Computed values

compound, symmetry, system, functional, remark, volume [Å³ per atom], experimental value
Ba4I5P, No. 12, -, DFT-r2SCAN, -, 48.6, -
Li2O, Pnma, -, MACE-MPA-0 (machine-learned potential), -, 8.1, Li2O (Fm-3m): volume = 8.26 Å³/atom (diffraction)
Ga2AlAs3, P3m1, +1.2% biaxial strain in the (0001) plane, DFT-PBEsol, -, 23.2, -
NZr2, No. 58, -, HISS, -, 15.9, -
Cl4MgRb2, No. 139, -, DFT-PBEsol, -, 28.3, -
Mg2Pd2Sc, No. 12, -, HISS+SOC, doubtful: it relaxed to a cell whose proportions differ from the given one's by over 8%, 17.7, -
Sr2PdCu, R3m, -, DFT-r2SCAN, -, 32.3, -
NiSn, No. 198, -, DFT-PBEsol, -, 15.9, NiSn (P63/mmc): volume = 18.18 Å³/atom (diffraction)
δ′-niobium(III) nitride, -, -1.6% uniaxial strain along [0001], DFT (LDA), -, 10.2, unstrained NbN (P63/mmc): volume = 10.55 Å³/atom (diffraction)
HfSn3Zr4C2, Fmmm, -, MACE-MPA-0 (machine-learned potential), -, 19.8, -
S2Se2TaW, No. 156, -, r2SCAN+D3(BJ), -, 20.0, -
TiTaW2Si2, Fmm2, -, DFT-PBEsol, -, 14.8, -
LiNiSiY, No. 216, -, DFT (LDA), -, 14.2, -
CuLa3Se7Sn, No. 173, -3% uniaxial strain along [11-20], r2SCAN+rVV10, -, 26.0, -
Co4Fe6NiPt, No. 12, -, PET-OMat-S (machine-learned potential), -, 12.0, -
Br2FY, No. 194, -, r2SCAN+D3(BJ), -, 23.8, -
HgCdSe2, Cm, at 4 GPa, DFT-r2SCAN, -, 27.3, -
BaBi2O4, No. 12, -1.2% biaxial strain in the (100) plane, rVV10, -, 19.3, -
AgAlCuPt, No. 47, -, SevenNet-l3i5 (machine-learned potential), -, 14.8, -
Cd2Cs2OSe2, No. 12, -, r2SCAN+D3(BJ), -, 28.9, -
CGe2Pb2Si, No. 156, -, HSE03, -, 23.7, -
Cr2Ir, No. 63, -, DFT-r2SCAN, -, 12.5, -
PdPtSb2, No. 164, -, r2SCAN+SOC, -, 20.8, -
InAlPAs, Pmm2, -, DFT-PBEsol, -, 24.0, -